First-principles data

antiperovskite Ni₃CuN by PET-OMat-S (machine-learned potential) → volume 10.4 Å³/atom
rhombohedral YPdSi₂ in #166 by vdW-DF3-opt1 → volume 17.9 Å³/atom
trigonal RbLiPtF₆ in #149 by SevenNet-0 (machine-learned potential) → volume 17.1 Å³/atom
cubic lithium tetracyanoborate in #215 by DFT (r2SCAN) → volume 16.5 Å³/atom
CuAlTe2 in I-42d by DFT (r2SCAN) → volume 27.4 Å³/atom
tetragonal Cs₂MoF₅ in #123 by DFT (r2SCAN) (remark: not the ground state) → volume 23.0 Å³/atom
trigonal Pt₃Si₂ in #164 by DFT (r2SCAN) → volume 16.0 Å³/atom
triclinic ZnIn₂S₂Te₂ in #1 by DFT (PBEsol) → volume 28.1 Å³/atom
tetragonal CoAlSi in #129 by DFT (r2SCAN) → volume 13.1 Å³/atom
monoclinic La₆Sb₃Se₂S in #12 by DFT (r2SCAN) → volume 31.6 Å³/atom
ThSi2-type YSi2 in I41/amd, +3% uniaxial strain along [100] by PET-OMat-S (machine-learned potential) → volume 19.4 Å³/atom; vs observed: unstrained YSi2 (P6/mmm): volume 17.53 Å³/atom (diffraction)
orthorhombic SnHg₂ZnTe₄ in #25 by MACE-MPA-0 (machine-learned potential) → volume 37.7 Å³/atom
tetragonal ordered Ga₀.₄Al₀.₆N in #139, P = 8 GPa by DFT (PBEsol) → volume 8.5 Å³/atom
InAgZn in P-6m2 by hybrid DFT (HSE06) → volume 19.7 Å³/atom
tetragonal VTiRh₆ in #123 by DFT (r2SCAN) → volume 13.7 Å³/atom
LaV2Si2C in P4/mmm by DFT (PBEsol) → volume 15.0 Å³/atom